Computed values

HSE06@PBE run on MgGeN₂ (magnesium germanium nitride) (space group No. 122) finished: calculated band gap = 3.91 eV [measured: MgGeN2 (Pna21): band gap = 4.28 eV (film, optical transmittance)]
PBE run on GaAl₂SbAs₂ (space group No. 119), at 2 GPa finished: electron effective mass m* = 0.08 m₀